With r²SCAN, we obtain for the (100) surface of Cs2TeCl4Br2 [I4/mmm] (7.5 Å film) a calculated Eg (direct) of 3.013 eV.
Calculations on the (110) surface of MgCdS2 [Pmc21] (14.1 Å thin film) with HSE06 yield a calculated Eg (direct) of 3.229 eV.
With GW (G₀W₀@r2SCAN), we obtain for ZnInNO [Pmc21] a calculated Eg (direct) of 0.719 eV.
With r²SCAN, we obtain for the (11-20) surface of NaAcTe2 [R-3m] (9.4 Å thin film) a calculated Eg (direct) of 2.122 eV.
With LDA, we obtain for Cs2Ga2As2O [C2/m] a calculated Eg (direct) of 1.024 eV.
With HSE06, we obtain for the (100) surface of Cu2CdSiS4 [I-42m] (5.4 Å thin film) a calculated Eg (direct) of 1.970 eV. When bulk Cu2CdSiS4 (orthorhombic, Pmn21) is measured, the band gap is 2.45 eV.
With r²SCAN, we obtain for the (010) surface of Cs2BaCd2Te4 [C2/m] (4.7 Å thin film) a calculated Eg (direct) of 2.379 eV.
Calculations on scheelite-type scandium orthovanadate [I41/a] with HISS yield a calculated Eg (direct) of 4.847 eV. Experiment gives ScVO4 (I41/amd) an optical gap of 3.49 eV (77 K, lowest band of the luminescence excitation spectrum).
Calculations on the (11-20) surface of GaSiO3 [P-31m] (4.7 Å film) with HSE06 (remark: doubtful: the cells may differ in a second way, such as a distortion that only some of them made, so their differences needn't come from the stated change) yield a calculated Eg (direct) of 4.813 eV.
With HSE06+D3(BJ), we obtain for a sheet of W3Mo2S10 [Cm] (2 layers) a calculated Eg (direct) of 2.155 eV.
With HSE06, we obtain for the (001) surface of CoGeTe [Pbca] (5.5 Å thin film) a calculated Eg (direct) of 0.754 eV. Experimentally, bulk CoGeTe (orthorhombic, Pbca) has a band gap of 0.6 eV (approximate).
With HSE06, we obtain for HfNH [F-43m] a calculated Eg (direct) of 3.307 eV.